Calculated properties

half-Heusler DyNiSb by HSE06 => average volume per atom 21 Å³ per atom [measured: volume 20.92 Å³/atom (diffraction)]
brunogeierite (Fe2GeO4) by HSEsol => formation energy from the elements -1.7 eV per atom
TlHgCl3 [Pnma] by rVV10 => average volume per atom 27 Å³ per atom
zinc-blende InP [F-43m] by PBE+D3 (remark: without LO-TO splitting) => maximum zone-center phonon frequency (no LO-TO splitting) 297 cm^-1 [measured: highest zone-centre phonon 308.2 cm⁻¹ (zincblende, 4.2 K, quoted from earlier work)]
C15 HoPt2 by revPBE+D3 => average volume per atom 18 Å³ per atom [measured: volume 18.23 Å³/atom (diffraction)]
K2Ca(CO3)2 [R-3m] by vdW-DF2 => K_0 51 GPa [measured: bulk modulus 46.9 GPa (single crystal, 295 K, single-crystal and powder synchrotron XRD in a diamond anvil cell)]
Cs2SnI6 double perovskite by B3LYP => lattice parameter along the a axis 12.342 Å [measured: a = 11.653 Å (powder, diffraction)]
Li2In2SiS6 [Cc] by vdW-DF3-opt2 => computed E_gap 2.0 eV [measured: band gap 3.61 eV (powder)]
RbC8 [Fddd] by PBE => formation energy from the elements 0.0 eV per atom [measured: formation enthalpy -48.5 kJ/mol (from graphite and excess metal)]
Zr2InC MAX phase [P63/mmc] by r2SCAN0 => lattice parameter along the a axis 3.351 Å, length of lattice vector c 14.977 Å [measured: a = 3.34, c = 14.91 Å (MAX phase)]
bcc Cs by B3LYP (remark: from a calculation that gave no moduli) => single-crystal elastic constant C11 1.4 GPa, single-crystal elastic constant C12 2.0 GPa, single-crystal elastic constant C13 2.0 GPa, single-crystal elastic constant C33 1.4 GPa, single-crystal elastic constant C44 1.3 GPa, single-crystal elastic constant C66 1.3 GPa [measured: C11 2.47 GPa (bcc, single crystal, 78 K), C12 2.06 GPa (cubic, single crystal, 78 K), C44 1.48 GPa (bcc, single crystal, 78 K)]
Ag7AsS6 [P213] by r²SCAN => lattice parameter along the a axis 10.515 Å [measured: a = 10.475 Å (diffraction)]
Bi2I4O13 [P212121] by revTPSS => formation energy from the elements -0.6 eV per atom
chalcopyrite CuAlS2 [I-42d] by optB88-vdW => K_0 82 GPa [measured: bulk modulus 94 GPa (chalcopyrite)]
zinc-blende GaP [F-43m] by PBEsol => single-crystal elastic constant C33 134 GPa, single-crystal elastic constant C44 67.5 GPa, single-crystal elastic constant C66 67.5 GPa [measured: C44 71.6 GPa (zincblende)]
BN [F-43m] by RPBE => highest vibrational frequency at Γ including longitudinal-transverse optical splitting 1249 cm^-1, ω_LO(q → 0) 1249 cm^-1 [measured: zone-centre LO phonon 1305 cm⁻¹ (cubic, zinc blende, 298 K, Raman scattering)]
AlI3 [P21/c] by revTPSS (remark: it relaxed far from the starting structure) => lattice parameter along the a axis 10.945 Å, unit cell dimension b 7.638 Å, length of lattice vector c 13.565 Å, lattice parameter β 108.99 deg
Sr(OH)2 [Pnma] by r2SCAN0 => lattice parameter along the a axis 9.812 Å, unit cell dimension b 3.904 Å, length of lattice vector c 6.027 Å
Bi4GeTe7 [P-3m1] by HSE06 => formation energy from the elements -0.2 eV per atom [measured: formation enthalpy -191 kJ/mol]
cubic In2O3 by LAK => single-crystal elastic constant C33 250 GPa, single-crystal elastic constant C44 62.5 GPa, single-crystal elastic constant C66 62.5 GPa
CaFe4Sb12 [Im-3] by rev-vdW-DF2 => lattice parameter along the a axis 9.161 Å [measured: a = 9.162 Å (filled skutterudite)]
γ′-Fe4N, on the r2SCAN structure by RPA => formation energy from the elements -0.1 eV per atom [measured: formation enthalpy -2.55 kcal/mol, or -0.0221 eV/atom (298 K)]
spinel-type K2Zn(CN)4 by optB86b-vdW => computed smallest direct gap 6.09 eV
xenotime TbPO4 by revPBE (remark: of the electrons alone, at long wavelengths) => optical refractive index 1.81, birefringence 0.125 [measured: refractive index 1.866 (at 589 nm, along c)]